Computed values

When tungsten trioxide (space group Fd-3m) is calculated with r2SCAN (remark: without LO-TO splitting), the ω_max(Γ) is 986 cm-1.
We ran r2SCAN on rhombohedral lead zirconate (space group R3c) and found that its volume is 15 Å³/atom. In experiments on PbZrO3 (Pbam), the volume is 14.25 Å³/atom (300 K, diffraction).
We ran r2SCAN on cesium lithium tungstate (space group P6_3) and found that its calculated E_g^dir is 5.42 eV.
When lead sulfide (space group C2/m) is calculated with G₀W₀@r2SCAN (with r2SCAN's spin-orbit coupling added), the calculated G0W0+SOC direct band gap is 1.02 eV and the calculated energy of the minimum direct gap above E_g in G₀W₀ with SO coupling is 0.00 eV.
When Ba1 Bi2 Sb1 (space group P4/mmm) is calculated with PBEsol, the volume is 31 Å³/atom.
When double perovskite barium indium niobate is calculated with r2SCAN, the volumetric mass density is 6.70 g/cm³, the formation energy with respect to competing phases is -61 meV/atom and the atomization energy per atom is 5.90 eV atom⁻¹.
When Au1 I4 K1 O12 (space group C2) is calculated with r2SCAN (remark: without LO-TO splitting), the ω_max(Γ) is 816 cm-1.
We ran r2SCAN+rVV10 on C6 Sn5 Te3 (space group P3m1) and found that its formation energy per atom is 0.0 eV atom⁻¹.